First-principles data

With HSE, we obtain for Tm3YO6 in Ibca (remark: 4f levels left out) a calculated VBM–CBM gap of 5.6 eV.
Calculations on ZrBiBaCs3Te3 in #14 with HSE yield a calculated VBM–CBM gap of 2.1 eV.
With r2SCANh, we obtain for rhodium vanadium oxide (RhVO4) in #30 a calculated VBM–CBM gap of 1.6 eV.
With HSE, we obtain for ScYTe2S2 in #1 a calculated VBM–CBM gap of 0.4 eV.
With HSE, we obtain for Zn11SiSb9As in #1 a calculated VBM–CBM gap of 0.6 eV.
Calculations on barium strontium bismuth fluoride (Ba6SrBi3F8) in #123 with r2SCAN+rVV10 yield a calculated VBM–CBM gap of 0.0 eV.
With HSE, we obtain for YPS in #62 a calculated VBM–CBM gap of 0.9 eV.
With HSE, we obtain for SnBiAgSeS2 in #156 a calculated VBM–CBM gap of 0.7 eV.
With HSE, we obtain for vanadium oxide (VO) in #194 a calculated VBM–CBM gap of 3.3 eV.
Calculations on lanthanum iridium silicide (LaIr2Si2) in #139 with r²SCAN yield a calculated VBM–CBM gap of 0.0 eV. In the lab, LaIr2Si2 (P4/nmm) shows a band gap of 0 eV (a metal, no gap).
With HSE, we obtain for HfSi2O3N2 in #8 a calculated VBM–CBM gap of 5.5 eV.
With HSE, we obtain for BeH2 in Cmce a calculated VBM–CBM gap of 4.8 eV.